compound  space group  case  functional  remark  result  observed
AuReO<sub>4</sub>  I4<sub>1</sub>/a  -  LAK  doubtful: it includes the strain energy of another functional's geometry  enthalpy of formation -1.24 eV per atom  -
Ni<sub>3</sub>Ag<sub>2</sub>CuSn<sub>2</sub>  Pm  (010) in-plane biaxial strain of +1.5%  MACE-MPA-0 (machine-learned potential)  -  strain energy 3.168 meV atom⁻¹; average in-plane stress (tensile positive) 2.116 GPa  -
SrPbTi2O6  Pmm2  on the lattice of BaPbTi2O6  GW (G0W0 from PBE)  -  calculated band gap E<sub>g</sub> 3.65 eV  Pb0.5Sr0.5TiO3 (alloy): optical gap 3.55 eV (film)
Ca2TiSnO6  R3m  -  HSE  -  calculated min. direct gap 4.733 eV  -
Ba2ZrPbO6  P4/mmm  +1.2% biaxial strain in the (001) plane  GGA-PBEsol  -  lattice parameter a 4.283 angstrom; c lattice constant 8.366 angstrom; mass per unit volume 7.241 g/cc; average nearest-neighbour interatomic distance 2.280 angstrom; smallest first-neighbour distance of lead 2.139 angstrom; maximum first-shell Pb–neighbour separation r<sub>max</sub> 2.141 angstrom  -
Pb<sub>3</sub>Ti<sub>2</sub>SnO<sub>9</sub>  P4/mmm  -  MACE-MPA-0 (machine-learned potential)  -  volume 13.0 Å³ per atom  -
Ta<sub>2</sub>Nb<sub>2</sub>CN<sub>3</sub>  C2/m  -  GGA-PBEsol  -  volume 10.5 Å³ per atom  -
CoS2  Pa-3  -  MACE-MPA-0 (machine-learned potential)  -  volume 13.5 Å³ per atom  volume 14.16 Å³/atom (295 K, diffraction)
ScNbSi<sub>4</sub>  I4/mmm  -  GGA-PBEsol  -  enthalpy of formation -0.25 eV per atom  -
ordered Hf<sub>0.25</sub>Ti<sub>0.75</sub>O<sub>2</sub>  Pmmm  -  GGA-PBEsol  -  volume 9.5 Å³ per atom  -
MnIr<sub>3</sub>  P6<sub>3</sub>/mmc  -  RPBE  not the ground state  calculated band gap E<sub>g</sub> 0.00 eV  -
Sr<sub>3</sub>Ni<sub>2</sub>WO<sub>9</sub>  P-3m1  -  PBE+U  -  net magnetization 0.13 μB/atom  -
1:2 ordered perovskite Ba<sub>3</sub>CoTa<sub>2</sub>O<sub>9</sub>  -  -  MACE-MPA-0 (machine-learned potential)  -  volume 14.2 Å³ per atom  -
Fe<sub>5</sub>Co<sub>4</sub>Ni  P4/mmm  -  MACE-MPA-0 (machine-learned potential)  without LO-TO splitting  highest-frequency Γ mode without LO–TO splitting 259 cm-1  -
ordered Si<sub>0.5</sub>Sn<sub>0.5</sub>  Cm  -  PET-OMAD-S (machine-learned potential)  -  volume 26.7 Å³ per atom  -
ordered Mg<sub>2</sub>Si<sub>0.5</sub>Ge<sub>0.5</sub>  R-3m  (0001) in-plane biaxial strain of +0.8%  GGA-PBE  without LO-TO splitting  highest-frequency Γ mode without LO–TO splitting 279 cm-1  -